Benchmark for C3HI2NS (P21/c)

Volume. Calculations give 21.24 Å³/atom with r2SCAN+rVV10. In the lab it is 22.12 Å³/atom (295 K, diffraction).